ZnMg5O6 (C2/m)
functional: MACE-MPA-0 (machine-learned potential)
volume: 9.7 Å³ per atom

body-centered tetragonal ZnO, (1 1 0) facet, 9.8 Å thick
functional: r2SCAN+D3(BJ)
surface energy: 1.31 J/m²

In2MoWAs2 (C2/m), (1 0 0) facet, 18.7 Å thick
functional: PET-OMat-S (machine-learned potential)
surface energy: 0.20 J/m²

ordered Si0.5Ge0.5 (P3m1), (11-20) facet, hydrogen-terminated film, 6.0 Å thick
functional: DFT (PBE)
electron affinity: 3.25 eV

B2AsSb (P-4m2), neutral O interstitial, 32-atom cell
functional: HSE06@PBE
calculated widest gap near the Fermi level: 1.232 eV
calculated gap between filled and empty levels: 1.232 eV

beta-quartz SiO2
functional: SevenNet-l3i5 (machine-learned potential)
formation energy: -2.79 eV per atom
experiment: SiO2 (phase not stated): formation enthalpy -217.7 kcal/mol (298 K, crystalline)

ordered HfSe1.75Te0.25 (Pm), S dopant on a Se site (site 4 of 7), 1 of 14 replaced
functional: DFT (PBE)
remark: doubtful: it includes the strain energy of another functional's geometry
substitution energy: -0.37 eV

BN (P-6m2), sheet, number of layers: 1
functional: PET-OMat-S (machine-learned potential)
remark: doubtful: it includes the strain energy of another functional's geometry
formation energy: -1.33 eV per atom

PdSeO3 (P21/m)
functional: HSE06@PBE
calculated band gap: 2.55 eV
experiment: PdSeO3 (P21/m): optical gap 2.71 eV (nanostructure, 2 layers, UV-vis absorption)

BeGeAsP (Pm)
functional: PBE+D3
density of states within about 0.4 eV of the Fermi level: 0.065 states/eV per atom

GeSb2Se2Te2 (R3m), Bi dopant on a Ge site, 1 of 4 replaced
functional: rev-vdW-DF2
lattice constant a: 4.194 Å
lattice constant c: 39.84 Å
mean distance from the doped site to its 3 nearest neighbours: 2.877 Å
change in volume per atom: 2.224 %

SnGe3 (R3m), (11-20) surface, 6.4 Å film, hydrogen-capped
functional: PBE+D3(BJ)
calculated smallest direct gap: 1.197 eV

LuYB4C4 (P4/m)
functional: TPSS
density of states within about 0.4 eV of the Fermi level: 0.159 states/eV per atom

SnZrSe4 (P2/m), Nb dopant on a Sn site, 1 of 4 replaced
functional: MACE-MPA-0 (machine-learned potential)
remark: doubtful: it includes the strain energy of another functional's geometry
substitution energy: -1.22 eV

Li2S (Immm), P substituting for S, under +3.6% of biaxial strain in the (110) plane, 1 in 16
functional: HSE06@PBE
calculated widest gap near the Fermi level: 2.213 eV
calculated gap between filled and empty levels: 1.308 eV
net spin moment of the cell: 1 μB
largest spin moment on one atom: 0.246 μB

NbC (I4/mmm), S substituting for C, under +1.6% of biaxial strain in the (001) plane, 25% S
functional: DFT (PBE)
density of states within about 0.4 eV of the Fermi level: 0.450 states/eV per atom

MoWRe2Te8 (Pm)
functional: DFT (PBEsol)
remark: doubtful: it includes the strain energy of another functional's geometry
formation energy: -0.10 eV per atom

tetragonal WSi2, (1 1 0) facet, 13.6 Å thick
functional: DFT (PBE)
work function: 4.31 eV
experiment: WSi2 (I4/mmm): work function 4.7 eV (approximate mid-value of reported values)

Al5Cu3Ag2 (C2/m), (0 1 0) facet, 6.2 Å thick
functional: PBE+D3(BJ)
density of states within about 0.2 eV of the Fermi level: 0.373 states/eV per atom

TaLaBa2O6 (R-3), neutral vacant O site, 30 atoms per supercell
functional: hybrid DFT (HSE06)
calculated widest gap near the Fermi level: 3.460 eV
calculated gap between filled and empty levels: 0.922 eV

rock-salt RbCl (Fm-3m), (001) surface, 16.4 Å film
functional: MS2
electron affinity: 0.81 eV
experiment: RbCl (Fm-3m): electron affinity 0.5 eV (film, photoelectric yield with synchrotron radiation)

Ta2O5 (Cmmm), (0 1 0) facet, 13.1 Å thick
functional: DFT (PBE)
mean distance to the nearest neighbour: 1.943 Å
distance between the film's outermost nuclei: 11.11 Å
shortest distance between two atoms: 1.893 Å

Al6MoTi (C2/m), (0 1 0) facet, 9.5 Å thick
functional: DFT (PBE)
mean distance to the nearest neighbour: 2.669 Å
distance between the film's outermost nuclei: 7.745 Å
shortest distance between two atoms: 2.554 Å

InNi2La2 (P4/mbm)
functional: DFT (PBE)
density of states within about 0.2 eV of the Fermi level: 0.701 states/eV per atom